Computed values

According to rigid-ion Morse (force field), ordered Zn2Ge0.5Si0.5O4 in P3m1, trigonal has a bulk modulus B of 115 GPa. At the DFT-PBE level, wurtzite GaN in P63mc shows a bulk modulus B of 171 GPa. Experimentally, it has a bulk modulus of 210 GPa (wurtzite, 300 K, adiabatic, from the measured elastic constants). According to DFT-PBE, bcc elemental chromium has a bulk modulus B of 260 GPa. Experiment gives it a bulk modulus of 160 GPa (bcc). At the MACE-MPA-0 (machine-learned potential) level, MoLi5NAs2 in P4/mmm, tetragonal shows a bulk modulus B of 61 GPa. At the PET-OMat-S (machine-learned potential) level, Ru3Ta3P2 in Pm, monoclinic (remark: doubtful: it relaxed to a cell whose proportions differ from the given one's by over 8%) shows a bulk modulus B of 205 GPa. At the PW91 level, AuLi3 in Fm-3m, cubic shows a bulk modulus B of 35 GPa. At the PET-OMat-S (machine-learned potential) level, MnZnPd2 in Pmmm shows a bulk modulus B of 133 GPa. According to PW91, CdS in F-43m (on the lattice of CdSe) has a bulk modulus B of 29 GPa. As measured, unstrained CdS (P63mc) has a bulk modulus of 59 GPa. According to r²SCAN+rVV10, GaAlNP in P3m1 has a bulk modulus B of 117 GPa. According to DFT (LDA), ordered Sn0.5Ge0.5 in F-43m, cubic has a bulk modulus B of 55 GPa. At the PET-OMat-S (machine-learned potential) level, MoVAs2 in P3m1, trigonal shows a bulk modulus B of 154 GPa. At the DFT-PBEsol level, AlAs in Pa-3 shows a bulk modulus B of 72 GPa. Experiment gives AlAs (zincblende, F-43m) a bulk modulus of 74 GPa. At the SevenNet-0 (machine-learned potential) level, RuTiCa2O6 in P4/mmm, tetragonal shows a bulk modulus B of 177 GPa. According to PBE+D3(BJ), ordered ZrS0.5Se1.5 in P-3m1, trigonal (P-3m1 atomic arrangement with 25% mixed pairs) has a bulk modulus B of 38 GPa. At the MACE-MPA-0 (machine-learned potential) level, LiScO2 (lithium scandium oxide) in P4_12_12, tetragonal shows a bulk modulus B of 53 GPa. According to rVV10, GeTe (germanium(II) telluride) in Pnma, orthorhombic has a bulk modulus B of 28 GPa. In experiments on GeTe (R3m), the bulk modulus is 36.7 GPa (resonant ultrasound spectroscopy at room temperature). According to PET-OMat-S (machine-learned potential), Ni2PtVSi4 in Pm, monoclinic has a bulk modulus B of 158 GPa. At the DFT-PBEsol level, InBSb2 in P-4m2, tetragonal shows a bulk modulus B of 62 GPa. According to DFT-PBEsol, L12 Ga3Lu has a bulk modulus B of 78 GPa. At the DFT (r2SCAN) level, MnTe (manganese monotelluride) in Cmc2_1, orthorhombic shows a bulk modulus B of 40 GPa. As measured, MnTe (P63/mmc) has a bulk modulus of 54 GPa. According to PET-OMat-S (machine-learned potential), GaIn2AsSb2 in Imm2, orthorhombic has a bulk modulus B of 42 GPa. At the PET-OMAD-S (machine-learned potential) level, cubic perovskite PbKCl3 shows a bulk modulus B of 25 GPa. At the SevenNet-l3i5 (machine-learned potential) level, Sn2Cu5Ag in Amm2, orthorhombic shows a bulk modulus B of 105 GPa. According to DFT (LDA), Na2Cs2PBr in P4mm, tetragonal has a bulk modulus B of 20 GPa.